SevenNet-l3i5 (machine-learned potential) gives AgPd5Cd2 [I4/mmm] a θ_D from elastic constants of 245.4 K.
r2SCAN+SOC predicts that the (101) surface of Pt4AuCu [P4/mmm] (10.7 Å film) has a workfunction of 5.2 eV.
PBEsol predicts that Ba2Rh2Zn [R-3m] has a formation energy from the elements of -0.3 eV per atom.
PBEsol predicts that the (110) surface of MgWRh2 [P4/mmm] (4.0 Å film) has a calculated VBM–CBM gap of 0.0 eV.
PBEsol predicts that a (100) film of Hf4Fe (about 12 Å thick, with Sc for the outermost Hf) has a DOS within ~0.2 eV of E_F of 1.196 states/eV per atom.
r2SCAN+D3(BJ)-ATM gives a Pt substitutional on Ru in RuAl5 [I4/mcm] (1 in 8) a DOS within ~0.4 eV of E_F of 0.381 states/eV per atom.
MACE-MPA-0 (machine-learned potential) gives an Ir substitutional on Lu in LuTaO4 [P2/c] (1 in 4) a substitutional energy of 9.4 eV.
PET-OMat-S (machine-learned potential) gives FePtPdNi [R3m] a formation energy from the elements of 0.0 eV per atom.
r2SCAN gives CsBiN [C2/m] a DOS within ~0.4 eV of E_F of 0.580 states/eV per atom.
r2SCAN+SOC gives a neutral Pt vacancy in Ca2PtAuN [P4/mmm] (30-atom cell, from the pure elements) a formation energy of 2.0 eV.
r2SCAN predicts that the (110) surface of NaAgC2 [P4/mmm] (13.1 Å film) has a γ_surf of 0.2 J/m².
r2SCAN+SOC gives a Mo substitutional on Zr in Zr3O [P6_322] (1 in 18) (remark: doubtful: it includes the strain energy of another functional's geometry) a substitutional energy of 1.7 eV.
HSE06 gives the La3PdZn (100) surface [C2/m] (8.2 Å film) (remark: doubtful: it includes the strain energy of another functional's geometry) a γ_surf of 0.9 J/m².
PBEsol gives AuGaSe2 [I-42m] a lowest Γ-point phonon frequency excluding acoustic modes (imaginary reported as negative) of 45.65 cm⁻¹.
r2SCAN gives a Ti substitutional on Zr (site 3 of 3) in Zr10Ga6C [P-31m] (10% Ti) a DOS within ~0.4 eV of E_F of 0.754 states/eV per atom.
HSE06+D3(BJ) gives a sheet of ThNI [P4/nmm] (3 layers) a calculated VBM–CBM gap of 3.8 eV.
r2SCAN gives Ba2LaRuS3O3 [Fmm2] a cell volume per atom of 21 Å3/atom.
r2SCAN predicts that Ni7PdSe8 [P-3m1] has a DOS within ~0.4 eV of E_F of 0.663 states/eV per atom and a mixing enthalpy with respect to P63/mmc PdSe and P63/mmc NiSe of 12.56 meV atom⁻¹.
HSE06 predicts that a neutral Ir vacancy (4-fold site) in Y2Ir3PtSi4 [P-4m2] (30-atom cell, from the pure elements) (remark: doubtful: it includes the strain energy of another functional's geometry) has a formation energy of 2.5 eV.
LDA gives Sn2Si6C5Ge3 [Pm] a DOS within ~0.4 eV of E_F of 0.163 states/eV per atom.
LDA predicts that CsTcF6 [R-3m] (remark: doubtful: the average over energy may be far from the value at the Fermi level itself, and can even change the other way) has a DOS within ~0.4 eV of E_F of 1.042 states/eV per atom.
HISS predicts that the TaMoNiAl (110) surface [F-43m] (4.3 Å film) has a DOS within ~0.2 eV of E_F of 0.433 states/eV per atom.
optPBE-vdW gives a neutral Pt monovacancy in La2PtZn3Ga4 [P-4m2] (40-atom cell, from the pure elements) (remark: doubtful: it includes the strain energy of another functional's geometry) a formation energy of 2.1 eV.
HSE12s predicts that the HfZr2Ag (110) surface [P4/mmm] (11.1 Å film) has a calculated VBM–CBM gap of 0.0 eV.
PBEsol predicts that the CoPd3Ni3 (010) surface [Imm2] (8.9 Å film) has a calculated VBM–CBM gap of 0.0 eV.
r2SCAN+D3(BJ) gives a neutral S vacancy (site 9 of 10) in Hf2ZrNb2S10 [P3m1] (45-atom cell) a DOS within ~0.4 eV of E_F of 0.285 states/eV per atom.
HSE06 gives a (10-10) film of BaO (about 8 Å thick, with Ca for the outermost Ba) a calculated E_g (direct) of 2.952 eV.
PBEsol gives a neutral Se monovacancy in a sheet of Ga2TeSe (32-atom cell) a VBM depth below vacuum of 5.3 eV.
PBEsol gives Ge23Se [P1] (middle pair) (remark: doubtful: the cells may differ in a second way, such as a distortion that only some of them made, so their differences needn't come from the stated change) a defect pairing energy (negative when pairing is favourable) of -0.240 eV.
r2SCAN predicts that Ti2CuAl3 [P63/mmc] has a cell volume per atom of 15 Å3/atom.
PBEsol gives a Pt substitutional on Lu in LuVO4 [C2/c] (1 in 4) (remark: doubtful) a calculated width of the largest electronic gap close to E_F of 1.001 eV. In the lab, undoped LuVO4 (I41/amd) shows a band gap of 3.79 eV (normal-incidence reflectance maximum).
r2SCAN predicts that a neutral In-on-Fe antisite in FeNi2InC [P4/mmm] (30-atom cell, from the pure elements) (remark: not the ground state) has a formation energy of 2.8 eV.